Computed values

Compound  Space group  Functional  V/N [Å3/atom]  experiment
Al7Ga3Co2Zr2  No. 25  r²SCAN  15.8  -
Ti8O15  P-1  r²SCAN+U  10.6  volume = 10.51 Å³/atom (diffraction)